Within r²SCAN+U, Li2WF6 in P-31m is found to have a G of 33 GPa and a Young's modulus of elasticity of 85 GPa.
Within r²SCAN+rVV10, orthorhombic scandium hafnium germanide Sc5Hf5Ge6 in #38 is found to have a mean atomic volume of 19.4 A^3/atom.
Within PBEsol, tetragonal nickel indium telluride Ni6InTe2 in #107 is found to have a D_calc of 9.01 g/cm³, an energy relative to the most stable decomposition products of 3 meV/atom and a D(E_F) of 0.62 per eV per atom.
ThCr2Si2-type Co2SmSi2 was studied in r2SCAN, where its mean E_vac for a set of vacancies equals 2.36 eV.
Within the study of adsorption in HSE06+D4 (starting from r²SCAN+rVV10's structures), the (0001) surface of Bi2GeTe4 in R-3m (slab: large) is found to have a ΔE_ads of H (HSE06-D4) of 1.26 eV.
the (11-1) monoclinic lead tungsten oxide Pb2WO5 surface in #12 was studied in HSE06, as a correction to r²SCAN+U, where its electron affinity χ calculated with HSE06 equals 1.98 eV and its ionization energy (HSE06) equals 5.97 eV.
Within r²SCAN+rVV10, rhombohedral aluminum fluoride is found to have a mean atomic volume of 10.4 A^3/atom. Experimentally, AlF3 (R-3c) has a volume of 10.92 Å³/atom (diffraction).
the (101) orthorhombic Ca2PN3 surface in #64 was studied in r2SCAN, where its surface energy σ equals 1.07 J m⁻².